Computed values

1. NaCl-type ytterbium monotelluride: r2SCAN+D3 elastic constant C33 121 GPa, elastic constant C44 22.4 GPa, elastic constant C66 22.4 GPa
2. 1T-titanium(IV) selenide: vdW-DF2 cell volume per atom 25 Å³ per atom [observed: volume = 21.80 Å³/atom (diffraction)]
3. rhombohedral titanium(III) fluoride: r2SCAN+U m_spin(Ti) 0.72 μB
4. sperrylite (platinum diarsenide): B3LYP elastic constant C33 299 GPa, elastic constant C44 75.5 GPa, elastic constant C66 75.5 GPa
5. rutile ferrous fluoride (P4_2/mnm, no. 136): B3LYP (remark: in its own antiferromagnetic order) net magnetization 0.0 Bohr magnetons per atom [observed: FeF2 (amorphous): saturation moment per atom = 1.3 μB (film, approximate; saturated at high field, below 21 K, magnetization)]
6. wurtzite CdSe (P63mc): SCAN formation energy from the elements -0.7 eV/atom [observed: formation enthalpy = -142.6 kJ/mol (α, 298.15 K, Knudsen/torsion effusion)]
7. cesium tetrachlorocuprate(II) (Pnma, no. 62): vdW-DF2 cell volume per atom 35 Å³ per atom [observed: volume = 32.88 Å³/atom (diffraction)]
8. FeSb2O4 (P4_2/mbc, no. 135): DFT-r2SCAN theoretical band gap E_g 0.2 eV
9. CsDyCdSe3 (cesium dysprosium cadmium selenide) (Cmcm, no. 63): DFT-PBE cell volume per atom 33 Å³ per atom [observed: volume = 31.00 Å³/atom (153 K, diffraction)]
10. CdCl2-type nickel dichloride, r2SCAN+D3 geometry: DFT-HSE06 (remark: on the structure from r²SCAN+D3) high-frequency dielectric constant 3.59
11. 3C-carborundum (F-43m, no. 216): RPBE a-axis length 4.402 Å [observed: a = 4.348 Å (cubic)]
12. europium manganite (Pnma, no. 62): DFT-PBE m_spin(Eu) 6.26 μB, m_spin(Mn) 2.78 μB
13. thallium bismuth ditelluride (R-3m, no. 166), at the r2SCAN+rVV10 geometry: QSGW theoretical direct band gap 0.80 eV
14. gamma-caesium lead iodide (Pnma, no. 62): BEEF-vdW a-axis length 9.234 Å, b-axis lattice constant 12.803 Å, unit-cell edge length c 8.752 Å [observed: a = 10.455, b = 4.801, c = 17.773 Å (powder X-ray diffraction, on the paper's own axes)]
15. uranium trisilicide (Pm-3m, no. 221): DFT-PBEsol a-axis length 3.985 Å [observed: a = 4.035 Å (Cu3Au type)]
16. xenotime erbium orthophosphate: rVV10 a-axis length 6.892 Å, unit-cell edge length c 6.067 Å [observed: a = 6.863, c = 6.007 Å (zircon)]